Computed values

CsOsF6 (R-3m, No. 166), under +2.4% shear between [1-100] and [11-20]; r2SCAN+D3(BJ); largest single-site spin moment (m_max) 1.669 μB; E(ε) − E(0) 0.376 meV per atom; τ_shear 0.276 GPa
TiRuTe (F-43m); r²SCAN; Poisson's ratio (Voigt–Reuss–Hill average) 0.333; v_L (polycrystal) 5.434 km/s; polycrystalline transverse sound velocity 2.718 km/s; θ_D from the mean sound velocity 340.4 K
M-type YTaO4; HSE; computed electronic band gap 5.74 eV [expt.: optical gap 5.0 eV (single crystal, absorption edge from Tauc plots of polarized transmittance)]
ordered AlTe0.25Se0.75At (P1, No. 1); r2SCAN+D3(BJ) (remark: doubtful); m_e* 0.41 m0